Simulation summary

| Crystal | Symmetry | experiment | Theory | Remark | Calculated Eg [eV] |
|---|---|---|---|---|---|
| rhombohedral Ru3CuO12 | R3c | - | r²SCAN+U | - | 0.1 |
| cubic Ge7SiTe8 | Fm-3m | - | HSE | without spin-orbit coupling | 0.1 |
| monoclinic MoHgO4 | C2/c | - | HSE | - | 3.6 |
| trigonal MnLiRb2H6 | P-3m1 | - | HSE | - | 2.9 |
| monoclinic HoTl3S3 | P21/m | - | HSE | 4f levels left out | 1.5 |
| rhombohedral SnCaSe2 | R-3m | - | r²SCAN+rVV10 | - | 1.2 |
| Al2GeS | I-42d | - | GW (G0W0@HSE06) | - | 2.1 |
| orthorhombic MgGeN2 | Pna21 | MgGeN2 (Pna21): band gap = 4.28 eV (film, optical transmittance) | HSE | - | 4.2 |